Computed values

| Formula | Symmetry | System | Theory | Computed VBM–CBM gap [eV] | measured |
|---|---|---|---|---|---|
| zirconium molybdate | C2/c | - | HSE06@PBE | 4.6 | - |
| lead magnesium sulfide PbMgS₂ | R3m | - | HSE06@PBE | 1.9 | - |
| CdZrSb2 | R3m | - | r²SCAN+rVV10 | 0.0 | - |
| lead zirconate | P4mm | - | SCAN | 2.5 | - |
| diamond (carbon) | - | ε_biax = +1% in the (001) plane, all other strains zero | DFT-HSE06 | 5.0 | unstrained C (diamond, Fd-3m): band gap = 5.4 eV (298 K) |
| aluminum indium gallium sulfide AlInGa₂S₆ | R3 | - | PBEsol0 | 2.8 | - |
| BST50 | P4/mmm | - | DFT-PBEsol | 1.8 | Ba0.5Sr0.5TiO3 (alloy, Pm-3m): optical gap = 3.2 eV (film, spin-coated at 8000 rpm on Si(100), annealed 850 C, reflectance Tauc plot) |
| Ge₂SiN₄ | P2₁/m | - | PBE0@PBE | 4.7 | - |
| GeSi₅N₈ | Pm | -2% isotropic strain within the (001) plane | HSE06@PBE | 5.8 | - |
| sphalerite (zinc sulfide) | - | - | GW (G0W0@PBE) | 3.2 | band gap = 3.6 eV (sphalerite) |
| Ge₃Si₃N₈ | R3 | -1.2% isotropic strain within the (101̄0) plane | DFT-PBE | 3.0 | - |
| MnFePtCo₅ intermetallic | Pmmm | - | BLYP | 0.0 | - |
| cadmoselite (cadmium selenide) | - | uniaxial strain ε = +1.5% along [0001] | LAK | 1.2 | unstrained CdSe (P63mc): band gap = 1.7 eV (bulk) |
| TiSi₂O₆ | C222 | - | DFT (LDA) | 4.2 | - |
| potassium lanthanum chromium oxide KLaCrO₃ | C2 | ε_biax = +2.4% in the (001) plane, all other strains zero | DFT-HSE06 | 2.4 | - |
| gallium aluminum oxide GaAlO₃ | R3m | -3% strain along [11̄00], no Poisson relaxation | r²SCAN+rVV10 | 2.6 | GaAlO3 (alloy, R-3c): band gap = 6.45 eV (film, XPS energy-loss onset) |